Calculated properties

Within DFT (PBEsol), the (10-10) surface plane of HfNbC2 (space group R-3m, rhombohedral) (slab thickness = 4.6 Å) is found to have a surface formation energy of 4.1 J m-2.
A sheet of FeCoP2S6 (space group C2) (2 layers) was studied in HSE06 hybrid DFT, where its maximum site-projected spin moment equals 3.512 Bohr magnetons.
Within PET-OMat-S (machine-learned potential), the v_Li^0 defect (site 1 of 2) in LiAg (space group P3m1, trigonal) (36-atom simulation cell, Ag-rich chemical potentials) is found to have a formation enthalpy of 0.5 eV.
Within DFT (PBE), a neutral Zr-on-Sr antisite in Sr2ZrSnO6 (space group I4/m) (30-atom cell, from the pure elements) is found to have a formation enthalpy of 4.4 eV.
Within vdW-DF-cx, Cd substituting for Al in LiRhAl2 (space group Fm-3m) (1 in 16) (remark: doubtful: it includes the strain energy of another functional's geometry) is found to have an energy of substitution of 0.8 eV.
Within LAK, SnPb3 (space group P3m1) is found to have an E_form of 0.1 eV per atom.
face-centered cubic nickel was studied in r2SCAN meta-GGA, where its volume equals 11 Å3/atom. Experiment gives Ni (Fm-3m) a volume of 10.94 Å³/atom (293 K, diffraction).
Within DFT-LDA, a film with its surfaces parallel to the (111) planes of NiAg3 (ca. 9 Å thick, outermost silver exchanged for copper) (remark: doubtful) is found to have a density of states within about 0.2 eV of the Fermi energy of 0.555 states/eV per atom.